monoclinic silver antimony sulfide in C2/c, #15 by r2SCAN+rVV10 → atomic volume 23.2 Å3/atom; vs observed: volume = 23.17 Å³/atom (diffraction)
Mn₂Fe₃Ni₃ in R-3m, #166 by r2SCAN meta-GGA → atomic volume 12.0 Å3/atom
pyrochlore bismuth stannate in Fd-3m, #227 by r2SCAN meta-GGA → atomic volume 13.6 Å3/atom
copper(I) selenide in P2₁/c, #14 by r2SCAN+rVV10 → atomic volume 16.3 Å3/atom; vs observed: Cu2Se (F-43m): volume = 16.60 Å³/atom (diffraction)
Zn₅Ga₁₂O₂N₁₄ in Pnnm, #58 by r2SCAN meta-GGA → atomic volume 11.8 Å3/atom
Be₂TeS in I-42d, #122 by r2SCAN meta-GGA → atomic volume 18.2 Å3/atom
TiTaW2 in Fm-3m by r2SCAN meta-GGA → atomic volume 16.4 Å3/atom
Zr₇Se₁₂ in P-31m, #162 by rev-vdW-DF2 → atomic volume 24.0 Å3/atom
HfGeSe₃ in R3m, #160 by r2SCAN+D4 → atomic volume 25.6 Å3/atom
ScRhGe in Pnma, #62 by r2SCAN meta-GGA → atomic volume 16.6 Å3/atom
Mo2GeSiAs2 in Cm by r2SCAN meta-GGA → atomic volume 16.5 Å3/atom
Sc₃Se₄ in Pm-3m, #221 by r2SCAN+rVV10 → atomic volume 22.3 Å3/atom
tungsten oxydichloride in Immm, #71 by r2SCAN+U+rVV10 → atomic volume 19.9 Å3/atom
KN₃H in P1, #1 by HSE06 hybrid DFT → atomic volume 17.5 Å3/atom
Cu₂NiV₂O₈ in P2₁/c, #14 by r2SCAN meta-GGA → atomic volume 10.8 Å3/atom
NaMgPO4 in P63 by DFT (PBEsol) → atomic volume 13.1 Å3/atom; vs observed: NaMgPO4 (P212121): volume = 10.93 Å³/atom (diffraction)